{"formula": "Mn2Ga9", "sg": "#14", "xc": "r2SCAN", "largest atomic magnetic moment [μB]": 3.04, "J_s [T]": 0.00, "Fermi-level spin polarization magnitude [%]": 0.00, "magnetic energy difference ΔE = E_other − E_FM (lowest-energy other order) [meV per magnetic atom]": -56}
{"formula": "KBa2Mg2Mn3As5", "sg": "#129", "xc": "r2SCAN+rVV10", "net magnetization [Bohr magnetons per atom]": 0.00}
{"formula": "Hf3Ti3C2N3", "sg": "P21/m", "xc": "r2SCAN", "bulk modulus [GPa]": 223}
{"formula": "Cd15SnGe16N32", "sg": "P1", "xc": "r2SCANh", "calculated band gap including spin-orbit coupling [eV]": 0.86, "mass density [g cm⁻³]": 6.77}
{"formula": "ZnAu2O4", "sg": "#141", "xc": "r2SCAN", "net magnetization [Bohr magnetons per atom]": 0.00}
{"formula": "Rb2CuTaTe2Se2", "sg": "#43", "xc": "r2SCAN+rVV10", "bulk modulus [GPa]": 18}
{"formula": "Na4Mg4CoBi3", "sg": "#12", "xc": "r2SCAN", "V/N [Å³/atom]": 27.8}
{"formula": "RbCa2AsBr2", "sg": "P-3m1", "xc": "HSE06", "calculated minimum direct band gap [eV]": 2.00}
{"formula": "Sr3LaAl8", "sg": "Pmma", "xc": "r2SCAN", "ΔE_f [eV/atom]": -0.34}
{"formula": "Na3Pd4Ge4", "sg": "#217", "xc": "r2SCAN", "ΔE_f [eV/atom]": -0.41}
{"formula": "Ba2Al2S5", "sg": "#15", "case": "Fe(Al) defect", "xc": "r2SCAN, against HSE06's band edges", "donor ionisation energy (E_C − E_D) [eV]": 3.94, "acceptor CTL w.r.t. VBM [eV]": 2.26, "min(E_T − E_V, E_C − E_T) for the deepest defect level [eV]": 2.04}
{"formula": "Cs2Cd3Te4", "sg": "#72", "xc": "r2SCAN+rVV10", "V/N [Å³/atom]": 37.9, "experimental value": "volume = 37.08 Å³/atom (diffraction)"}